{"formula": "monoclinic CO2TeF6", "sg": "P2/m", "xc": "r²SCAN+rVV10", "shear modulus [GPa]": 6.8, "E-modulus [GPa]": 17.2}
{"formula": "monoclinic ferric antimonate (011) surface", "sg": "P2/c", "xc": "DFT-r2SCAN", "surface energy σ [J/m²]": 1.33}
{"formula": "rhombohedral PdCo9Ni4Y26Si13I25", "sg": "R3", "xc": "DFT-r2SCAN", "theoretical E_gap [eV]": 0.00}
{"formula": "tetragonal bismuth oxyselenide", "sg": "I4/mmm", "case": "neutral vacancy on the bismuth sublattice", "xc": "DFT-r2SCAN", "total magnetic moment change ΔM upon vacancy formation [μB]": 0.00}
{"formula": "Re2TcI9", "sg": "P21/m", "case": "(010) surface, slab: large", "xc": "the study of adsorption in HSE06 (starting from r²SCAN+rVV10's structures)", "E_ads of CO (HSE06) [eV]": -0.42}
{"formula": "orthorhombic InZr3N (130) surface", "sg": "Cmcm", "xc": "DFT-r2SCAN", "surface energy σ [J/m²]": 1.67}
{"formula": "tetragonal AlCoBeO4", "sg": "P4_122", "xc": "DFT-r2SCAN", "shear modulus [GPa]": 158, "E-modulus [GPa]": 387}
{"formula": "orthorhombic ordered Ge0.5Si0.5 (012) surface", "sg": "Pnma", "xc": "r²SCAN+rVV10", "surface energy σ [J/m²]": 1.38}
{"formula": "orthorhombic AlCdLiP2", "sg": "I2_12_12_1", "xc": "DFT-r2SCAN", "formation enthalpy [eV/atom]": -0.60}
{"formula": "orthorhombic In3Y7O2 (010) surface", "sg": "Cmmm", "xc": "RPBE", "remark": "on (010), next to Y", "RPBE activation energy for N2 dissociation from the gas phase [eV]": 0.79}
{"formula": "orthorhombic tantalum monoboride", "sg": "Pnma", "measured": "TaB (Cmcm): volume = 11.21 Å³/atom (diffraction)", "xc": "DFT-r2SCAN", "volume [Å^3/atom]": 11.2}
{"formula": "orthorhombic Ru4Sc4Ba", "sg": "Pmmn", "xc": "DFT-r2SCAN", "ρ_calc [g/cm^3]": 6.53, "energy above the lowest-energy combination of other phases [meV/atom]": 153, "cohesive energy Ec [eV/atom]": 5.16, "density of states at the Fermi energy [per eV per atom]": 0.71}